With PET-OMat-S (machine-learned potential), we obtain for SnV2O6 (C2/c, no. 15) a lowest optical phonon at the zone centre (negative if imaginary) of 72.24 cm⁻¹.

With r2SCAN+D3(BJ), we obtain for C22H12S2 (P21) a lattice constant a of 6.080 Å, a lattice constant b of 7.569 Å, a lattice constant c of 16.14 Å, a density of 1.525 g/cm³, a mean distance to the nearest neighbour of 1.205 Å and a β of the conventional cell of 93.46 °. In the lab, it shows a = 6.187, b = 7.662, c = 16.21 Å (single crystal, 293 K, single-crystal X-ray diffraction, on the paper's own axes).

Calculations on ZrTaPd8 (Cmmm) with r2SCAN-L (remark: doubtful: it includes the strain energy of another functional's geometry) yield a formation energy of -0.22 eV per atom.

Calculations on Si2C3 (Imma, no. 74) (+2.4% (010) biaxial strain) with r2SCAN+D3(BJ) yield a longest distance from C to its first shell of neighbours of 1.546 Å and a strain normal to the (010) plane of -0.810 %.

With PBEsol, we obtain for Sc5OsPd4 (P4/mmm) a lowest optical phonon at the zone centre (negative if imaginary) of 48.68 cm⁻¹.

Calculations on Ag2ZnAl2S5 (Cm, no. 8) with HSE06 yield a computed smallest direct gap of 2.356 eV.

With HSE06, we obtain for In6WO12 (R-3, no. 148) (-0.75% (11-20) biaxial strain) a strain normal to the (11-20) plane of 0.785 %.

Calculations on Cd5MnPt6 (Immm) with PBEsol+DMFT yield a largest lasting moment of a d shell in the paramagnet of 4.033 μB and a largest instantaneous moment of a d shell of 4.117 μB.

Calculations on Ge3Si4C3 (Cm, no. 8) (at 4 gigapascals) with GFN1-xTB (tight binding) (remark: doubtful: the k-mesh, or the interpolation on it, may be too coarse) yield a density of states within about 0.2 eV of the Fermi level of 0.052 states/eV per atom.

With HLE17, we obtain for Cd5HgSSe5 (P3m1) a mean electron effective mass of 0.14 electron masses.

With LMBJ, we obtain for CdMgSeTe (Pmn2_1, no. 31) (keeping the HgMgSeTe lattice) a computed band gap of 2.11 eV.

Calculations on BaCa3Mg4Sb4H4 (I4mm, no. 107) with PET-OMAD-S (machine-learned potential) yield a volume of 21.4 Å³ per atom.

With MACE-MPA-0 (machine-learned potential), we obtain for USbSe (P4/nmm, no. 129) an elastic constant C44 of 40.00 GPa and a Poisson's ratio (Hill average) of 0.239.

With HSE06, we obtain for CoZr4N5 (I4/m, no. 87) (opposite spins on successive (101) layers) a net magnetic moment of 0.00 μB per atom.

With PET-MAD-S 1.6 (machine-learned potential), we obtain for MgAl2Se2Te2 (C2, no. 5) a shear modulus (Hill average) of 19.15 GPa, a Young's modulus (Hill average) of 48.38 GPa, a Poisson's ratio (Hill average) of 0.263, a longitudinal speed of sound in a polycrystal of 3.854 km/s, a transverse speed of sound in a polycrystal of 2.185 km/s and an elastic Debye temperature of 235.3 K.

Calculations on Zn3PbTe4 (Pm-3m, no. 221) with SCAN (remark: doubtful: it includes the strain energy of another functional's geometry) yield a formation energy of -0.11 eV per atom.

Calculations on Cd2Hg2S3Se (Pm, no. 6) (ε_biax = -2.25% in the (010) plane, all other strains zero) with HSE06 yield a computed band gap of 1.06 eV.

Calculations on C16H4I4N4 (P-1) with LDA (remark: doubtful) yield a mean electron effective mass of 5.31 electron masses.

With PBEsol, we obtain for Cs2TlAlCl6 (Fm-3m, no. 225) a mean electron effective mass of 0.43 electron masses.

With HSE06, we obtain for SbNO (Cc, no. 9) an elastic Debye temperature of 215.6 K.

With r2SCAN, we obtain for Ru2PtNiAl4 (P4mm, no. 99) a formation energy of -0.83 eV per atom.

With PET-MAD-S 1.6+D3(BJ) (machine-learned potential), we obtain for Cd2HgZn2Te5 (I-4m2, no. 119) a lowest optical phonon at the zone centre (negative if imaginary) of 25.22 cm⁻¹.

Calculations on Fe3Ni (P4/mmm) with PBEsol yield a longitudinal speed of sound in a polycrystal of 5.862 km/s, a transverse speed of sound in a polycrystal of 2.814 km/s and an elastic Debye temperature of 422.9 K.

Calculations on KRb3Li4Te4 (P-1, no. 2) with PBEsol yield an energy relative to the I4mm order of -0.265 meV/atom.

Calculations on V8FeCoZn2 (I4/mmm, no. 139) with PBEsol yield a formation energy of 0.01 eV per atom.

With HSE06, we obtain for Al6PAs5 (R3, no. 146) a bulk modulus of 79 GPa.

Calculations on Hg3ZnS2Se2 (P3m1, no. 156) with LAK (remark: doubtful: the gap is so narrow that the bands may be crossed or inverted) yield a computed smallest direct gap of 0.077 eV.

With r2SCAN, we obtain for TaRh3 (I4/mmm) a bulk modulus of 282 GPa.

With r2SCAN+SOC, we obtain for Y2Sn3 (Cmcm, no. 63) a volume of 28.3 Å³ per atom.

Calculations on CuNiCl3I (P1, no. 1) with HSE06 (remark: not the ground state; doubtful: it includes the strain energy of another functional's geometry) yield a formation energy of -0.65 eV per atom.

With HSE06, we obtain for RbCuWO4 (I-4, no. 82) (+1.5% (001) biaxial strain) a strain normal to the (001) plane of -1.302 %.

Calculations on La3Pd2Ge4 (C2/m, no. 12) (uniaxial [010] strain of +0.5%) with PBEsol yield a density of states within about 0.2 eV of the Fermi level of 0.545 states/eV per atom, an energy relative to the unstrained cell of 0.145 meV/atom and a uniaxial stress, positive in tension of 0.520 GPa.